Calculated properties

PBEsol gives Ru4SiPb in P-6m2 a magnetic moment of 0.19 Bohr magnetons per atom.
PBE predicts that VAgKF<sub>6</sub> in F-43m (on the lattice of KNaVF6) has a density of states N(E) averaged over approximately E<sub>F</sub> ± 0.2 eV of 0.847 states/eV per atom, a degree of spin polarisation around E<sub>F</sub> of 100 % and a largest local spin magnetic moment μ<sub>spin</sub> of 1.058 Bohr magnetons.
PBE predicts that Zr<sub>2</sub>SnBaO<sub>6</sub> in P4/mmm has a calculated minimum direct energy gap of 3.137 eV.
PBE gives Au2CuSn3 in P-3m1 (remark: doubtful: it includes the strain energy of another functional's geometry) a ΔH<sub>f</sub> of -0.13 eV per atom.
SevenNet-l3i5 (machine-learned potential) predicts that Zr<sub>2</sub>LaKO<sub>6</sub> in Pmm2 has a lowest ω<sub>opt</sub>(Γ) (< 0 if imaginary) of 44.03 cm-1.
PBE gives BiPb2TaO6 in Amm2 a ΔH<sub>f</sub> of -1.68 eV per atom.
PBEsol gives GaTlIn<sub>2</sub>Te<sub>4</sub> in I222 (-2.4% biaxial strain in the (100) plane) a calculated band gap of 0.00 eV.
PBE gives Mg<sub>3</sub>SSe<sub>2</sub> in I-4m2 a C<sub>33</sub> of 60.53 GPa, a C<sub>44</sub> of 25.19 GPa, a ν<sub>H</sub> of 0.341, a speed of sound (longitudinal, polycrystalline) of 5.018 km/s, a transverse acoustic velocity v<sub>T</sub> in polycrystalline form of 2.467 km/s and a Debye temperature (elastic) of 280.0 K.
r2SCAN gives tetragonal TiCaO<sub>3</sub> perovskite a volume of 11.2 Å³/atom. Experimentally, it has a volume of 11.76 Å³/atom (298 K, diffraction).
r2SCAN gives WTi in P2<sub>1</sub>/m (+1% biaxial strain in the (001) plane) a volume of 16.2 Å³/atom.
SevenNet-l3i5 (machine-learned potential) gives Co<sub>3</sub>IrGeSi<sub>3</sub> in R3 a C<sub>44</sub> of 58.76 GPa, a ν<sub>H</sub> of 0.336, a speed of sound (longitudinal, polycrystalline) of 5.144 km/s, a transverse acoustic velocity v<sub>T</sub> in polycrystalline form of 2.555 km/s and a Debye temperature (elastic) of 372.9 K.
PBE+D3(BJ) predicts that ZnSe in P4/nmm has a volume of 21.5 Å³/atom. Experiment gives ZnSe (F-43m) a volume of 22.55 Å³/atom (diffraction).
LDA predicts that ZnHgSSe in R3m (+3% biaxial strain in the (0001) plane, other dimensions held) has a lowest ω<sub>opt</sub>(Γ) (< 0 if imaginary) of 38.10 cm-1.
PBE predicts that C in Ia-3 (at 2.5 GPa) has a calculated minimum direct energy gap of 2.440 eV. When C (Fd-3m) at ambient pressure is measured, the smallest direct gap is 7.3 eV (ultraviolet reflectance with Kramers-Kronig analysis).
PBEsol predicts that AlGaLi<sub>2</sub>O<sub>4</sub> in C2/m has a static dielectric constant ε<sub>0</sub> of 13.4.
PBE predicts that MnS in Fm-3m (remark: not the ground state) has a density of states N(E) averaged over approximately E<sub>F</sub> ± 0.2 eV of 0.614 states/eV per atom, a ⟨v<sub>F</sub>⟩ of 5.732 10⁵ m/s, a degree of spin polarisation around E<sub>F</sub> of -19.68 % and a largest local spin magnetic moment μ<sub>spin</sub> of 3.900 Bohr magnetons. As measured, MnS (Fm-3m) has an ordered moment of 4.54 μB (for Mn, at 4.2 K, by neutron diffraction).